Calculated properties

* F9K3MgNi2 (P4/mmm, tetragonal): PBE+U net magnetization 0.0 Bohr magnetons per atom
* CsInOS (Pmm2, orthorhombic), at 4.5 GPa: PBE+D3 computed E_gap 0.4 eV
* Ca2MnO7Si2 (P-421m, tetragonal): PBE+U net magnetization 0.0 Bohr magnetons per atom
* CHf3N2 (Immm, orthorhombic): PET-OMat-S (machine-learned potential) bulk modulus 248 GPa
* OS3Zn4 (Cm, monoclinic), +1.2% biaxial strain in the (010) plane: PBEsol+D3 volume per atom 17 Å3/atom
* MgZnO2 (Pmmn), +3.6% uniaxial strain along [001]: PBE computed E_gap 1.7 eV; vs experiment: Mg0.5Zn0.5O (alloy): band gap = 4.5 eV (film, metastable solid solution)
* O2Sn (P3221, trigonal): PBEsol computed direct gap Eg,dir 1.873 eV; vs experiment: O2Sn (rutile, P42/mnm): band gap = 3.5 eV
* CGe3Si2Sn2 (Amm2, orthorhombic): PET-OMat-S (machine-learned potential) volume per atom 22 Å3/atom
* ordered Hf0.5Zr0.5O2 (Pmmn, orthorhombic), -0.8% biaxial strain in the (001) plane: PET-OMat-S (machine-learned potential) volume per atom 11 Å3/atom
* Hf2Ti2AlN3 (P63/mmc), +1% biaxial strain in the (0001) plane: PET-MAD-S 1.6 (machine-learned potential) volume per atom 13 Å3/atom
* L12 Ir3Zr (Pm-3m, cubic), +1% biaxial strain in the (001) plane: MACE-MPA-0 (machine-learned potential) volume per atom 16 Å3/atom; vs experiment: unstrained Ir3Zr (Pm-3m): volume = 15.29 Å³/atom (diffraction)
* TiZn2 (Fd-3m, cubic): MACE-MPA-0 (machine-learned potential) volume per atom 15 Å3/atom; vs experiment: TiZn2 (P63/mmc): volume = 15.19 Å³/atom (diffraction)
* C2SiTi (R3m, rhombohedral): PBE lattice parameter a 3.196 Å, unit-cell parameter c 16.12 Å, density 3.492 g/cm^3, average nearest-neighbor distance 1.942 Å
* PbHfO3 (P4mm): PBE volume per atom 15 Å3/atom; vs experiment: PbHfO3 (Pbam): volume = 14.10 Å³/atom (100 K, diffraction)
* BiNi5O8 (R-3m, rhombohedral): r2SCAN computed gap between occupied and unoccupied bands at the sampled k-points (may overestimate the band gap, reported as 0 below 0.1 eV) 0.00 eV
* As2Bi2GaIn3 (R3m, rhombohedral): PET-OMAD-S (machine-learned potential) ΔEf 0.0 eV/atom
* wurtzite CdS (P63mc): PBE density 4.607 g/cm^3, average nearest-neighbor distance 2.565 Å, lattice parameter a 4.196 Å, unit-cell parameter c 6.829 Å, average distance from the Cd site to its 4 nearest neighbors 2.567 Å; vs experiment: density = 4.82 g/cm³ (greenockite, hexagonal), a = 4.135, c = 6.749 Å (hexagonal)
* N5Nb3TaV (R3m, rhombohedral), at 8 GPa: optB88-vdW near-Fermi-level density of states (DOS, window half-width ≈ 0.2 eV) 0.555 states/eV per atom
* MnNi6Pt (P4/mmm): PBEsol (remark: doubtful) density 11.12 g/cm^3, average nearest-neighbor distance 2.486 Å, lattice parameter a 3.554 Å, unit-cell parameter c 7.118 Å, average distance from the Ni site to its 12 nearest neighbors 2.514 Å
* AgGaO2 (R3m, rhombohedral): PBE lattice parameter a 3.010 Å, unit-cell parameter c 18.57 Å, density 7.162 g/cm^3, average nearest-neighbor distance 2.060 Å
* filled skutterudite CaOs4Sb12 (Im-3): WC (remark: doubtful: it includes the strain energy of another functional's geometry) ΔEf -0.1 eV/atom
* BeHgTe4Zn2 (C2, monoclinic), +1.6% biaxial strain in the (001) plane: PBEsol lattice parameter a 8.685 Å, b-axis length 24.83 Å, unit-cell parameter c 6.057 Å, density 6.201 g/cm^3, average nearest-neighbor distance 2.606 Å, shortest Hg–X distance (X in the first shell) 2.791 Å
* BaPbSn2O6 (Amm2): r2SCAN computed E_gap 1.8 eV
* ordered In0.75Ga0.25Te (I422, tetragonal), +0.75% biaxial strain in the (001) plane: PET-MAD-S 1.6 (machine-learned potential) energy difference ΔE with respect to the unstrained lattice 0.447 meV per atom, ⟨σ∥⟩ (tension positive) 0.294 GPa